Calculated properties

Compound, Symmetry, System, Theory, Remark, Result, lab value
tetragonal rutile SnO2(100), -, 4.8 Å thick layer, PBEsol, -, electron affinity 6.2 eV, SnO2 (P42/mnm): electron affinity = 4.9 eV
Ge2Si4C, Cm, "Mg substituting for Si (site 1 of 8), 1 in 16", LDA, -, density of states N(E) averaged over approximately EF ± 0.4 eV 0.130 states/eV per atom, -
LaTiO3, "I4/mcm, no. 140", -, MACE-MPA-0 (machine-learned potential), -, average volume per atom 12 A^3/atom, LaTiO3 (Pm-3m): volume = 12.05 Å³/atom (diffraction)
Ta2VC3(010), "Immm, no. 71", 4.4 Å thick layer, PBEsol, -, calculated E_gap 0.0 eV, -
Fe3Co2Ni(110), "P4/mmm, no. 123", 8.0 Å thick layer, PBEsol, -, calculated E_gap 0.0 eV, -
HfTaCN, "P1, no. 1", "Mo_Hf center (site 2 of 3), substitution level 1/6", r2SCAN+SOC, -, density of states N(E) averaged over approximately EF ± 0.4 eV 0.295 states/eV per atom, -
CoRuGeSi(110), "P4mm, no. 99", 8.8 Å thick layer, PBEsol, -, density of states N(E) averaged over approximately EF ± 0.2 eV 0.897 states/eV per atom, -
C11b Cr2Al, "I4/mmm, no. 139", -, PET-OMat-S (machine-learned potential), -, average volume per atom 13 A^3/atom, -
Sn2SeS, P4/mmm, -, PET-MAD-S 1.6 (machine-learned potential), -, frequency of the highest optical mode at Γ in the computed cell 96.12 1/cm, -
InAl2PAs2, "Cm, no. 8", -, SevenNet-0+D3(BJ) (machine-learned potential), -, B0 73 GPa, -
face-centered cubic Co(111), -, 4.1 Å thick layer, LDA, -, density of states N(E) averaged over approximately EF ± 0.2 eV 0.833 states/eV per atom; spin polarization P close to the Fermi level -58.07 %; largest atomic spin magnetic moment 1.694 Bohr magnetons, -
Al2InGa3N6, "C2/m, no. 12", -, r2SCAN+D3(BJ), -, isotropic aggregate VP 8.143 km/s; polycrystalline transverse sound velocity 4.742 km/s; Debye characteristic temperature from elastic data 739.5 K, -
CsRbZn2Br6, "P-6m2, no. 187", -, PBE, -, ΔH_mix relative to CsZnBr3 (P63/mmc) and RbZnBr3 (P63/mmc) 1.040 meV/atom, -
ordered Hf0.5Zr0.5Cl4, "P2, no. 3", -, PBE+D3(BJ), doubtful, conduction-band effective mass 6.59 mₑ, -
PdPtHgTe3, "C2/m, no. 12", -, optB88-vdW, -, formation enthalpy -0.3 eV atom⁻¹, -
PbSnSeTe, "R3m, no. 160", "v_Sn^{0} center, 28-atom supercell, referenced to the pure elements", PBE, -, defect formation energy 1.4 eV, -